DFT results

Q: What does DFT (PBEsol) give for Ti9Hg3CN2 [P-3m1] (on the lattice of Ti9Zn3CN2)?
A: The N(E) within ~0.4 eV of E$_{F}$ is 0.781 states/eV per atom.

Task: estimate the hybrid DFT (HSE06) result for trigonal Mg$_{3}$Pd$_{4}$Cd$_{2}$ [P$\bar{3}$m1] (on the lattice of Mg3Pd4In2).
Answer: theoretical E$_{g}$ 0.0 eV

Q: What does hybrid DFT (HSE06) give for trigonal Ni$_{2}$InCuSn$_{4}$ [P$\bar{3}$m1]?
A: The N(E) within ~0.2 eV of E$_{F}$ is 0.349 states/eV per atom.

Q: What does N12 give for Co2B [I4/mcm] (spins ferromagnetic)?
A: The magnetic moment is 0.6 μB per atom.
Experiment gives Co2B (Al2Cu type, I4/mcm) a saturation moment per atom of 0.507 μB (bulk magnetic measurements).

Q: What does PET-OMat-S (machine-learned potential) give for tetragonal Ti$_{2}$MnIr$_{2}$NiAl$_{2}$ [P$\bar{4}$m2]?
A: The bulk modulus is 199 GPa.

Task: estimate the hybrid DFT (HSE06) result for tetragonal CaTiO$_{3}$ (-2.25% uniaxial strain along [001], other dimensions held).
Answer: theoretical minimum direct energy gap 3.886 eV, m$_{h}$* (harmonic average over directions) 1.729 m_0, E$_{strained}$ − E$_{unstrained}$ 8.150 meV atom⁻¹ and stress along the uniaxial loading direction (positive for tension) -10.12 GPa
Experiment gives unstrained CaTiO3 (orthorhombic perovskite, Pnma) a smallest direct gap of 3.5 eV (Gamma-Gamma, approximate).

Q: What does DFT (PBEsol) give for K2Mg2SbBi [P4mm]?
A: The C$_{13}$ is 13.44 GPa, the C$_{33}$ is 35.79 GPa, the C$_{44}$ is 10.73 GPa, the polycrystalline Poisson's ratio ν (Hill average) is 0.242, the v$_{L}$ (polycrystal) is 3.282 km/s and the polycrystalline transverse sound velocity is 1.913 km/s.

Q: What does DFT (PBEsol) give for UFeGa [P-62m] (+0.8% uniaxial strain along [0001])?
A: The strain averaged over the two transverse directions is -0.332 %.

Q: What does SCC-DFTB+LJ (tight binding) give for triclinic C$_{31}$H$_{27}$NO [P1]?
A: The theoretical E$_{g}$ is 2.3 eV.

Task: estimate the DFT (PBEsol) result for hexagonal Mg$_{3}$AlB$_{8}$ [P6/mmm].
Answer: N(E) within ~0.4 eV of E$_{F}$ 0.189 states/eV per atom

Task: estimate the hybrid DFT (HSE06) result for tetragonal Au$_{5}$NiAs [P4/mmm].
Answer: formation enthalpy 0.2 eV/atom

Task: estimate the DFT (LDA) result for trigonal Sc$_{2}$CuGaO$_{5}$ [P3m1].
Answer: theoretical E$_{g}$ 0.0 eV

Q: What does vdW-DF-cx give for rhombohedral Sc$_{2}$CF$_{2}$ [R$\bar{3}$m]?
A: The theoretical E$_{g}$ is 0.9 eV.

Task: estimate the DFT (PBEsol) result for rhombohedral FeCuSbAsS$_{6}$ [R3].
Answer: magnetic moment 0.0 μB per atom

Task: estimate the hybrid DFT (HSE06) result for monoclinic LiCuBi$_{2}$Se$_{4}$ [P2/m].
Answer: theoretical minimum direct energy gap 1.126 eV

Q: What does revTPSS give for tetragonal CoVAl [I4mm] (on the lattice of CoFeAl)?
A: The N(E) within ~0.2 eV of E$_{F}$ is 0.916 states/eV per atom and the ⟨v$_{F}$⟩ is 2.567 10⁵ m/s.

Task: estimate the DFT (r2SCAN) result for trigonal Li$_{2}$HfF$_{6}$ [P$\bar{3}$1m] (at 3 GPa).
Answer: frequency of the lowest Γ-point optical mode (negative values denote imaginary frequencies) 151.6 cm^-1, average high-frequency dielectric constant 2.261, polarization-averaged long-wavelength refractive index 1.504 and linear birefringence (e-ray index minus o-ray index) 0.006

Task: estimate the vdW-DF3-opt1 result for YFe [P63/mmc].
Answer: N(E) within ~0.2 eV of E$_{F}$ 1.024 states/eV per atom and ⟨v$_{F}$⟩ 2.907 10⁵ m/s

Q: What does DFT (r2SCAN) give for SrLaAgSe3 [C2/m] (+1.5% biaxial strain in the (010) plane)?
A: The theoretical E$_{g}$ is 1.3 eV.

Q: What does PET-OMAD-S (machine-learned potential) give for cubic Ag$_{3}$PS$_{4}$ [P$\bar{4}$3m]?
A: The bulk modulus is 64 GPa.

Task: estimate the DFT (r2SCAN) result for rhombohedral MgNiSn$_{2}$O$_{6}$ [R3].
Answer: density 6.180 g/cm³, mean nearest-neighbor separation 2.037 Å, a 5.255 Å, lattice parameter c 14.04 Å and average distance from the Ni site to its 6 nearest neighbors 2.106 Å

Task: estimate the DFT (r2SCAN) result for tetragonal TiMoN [I4$_{1}$md] (-1% uniaxial strain along [110]).
Answer: a 4.220 Å, lattice parameter c 8.072 Å, density 7.292 g/cm³, mean nearest-neighbor separation 2.070 Å, smallest first-neighbour distance of titanium 2.061 Å and longest center-to-vertex distance in the Ti coordination polyhedron 2.111 Å

Task: estimate the DFT (r2SCAN) result for cubic NiO [Fm$\bar{3}$m] (remark: not the ground state; without LO-TO splitting).
Answer: maximum zone-center phonon frequency (no LO-TO splitting) 270 cm^-1
Measurements on it find a highest zone-centre phonon of 399 cm⁻¹ (at room temperature, by infrared reflectivity, on a single crystal).

Q: What does DFT (PBEsol) give for trigonal Pt$_{2}$Co$_{3}$ [P$\bar{3}$m1]?
A: The density is 13.14 g/cm³, the mean nearest-neighbor separation is 2.428 Å, the a is 4.059 Å, the lattice parameter c is 5.021 Å and the mean distance between the Co site and its first-shell neighbors is 2.656 Å.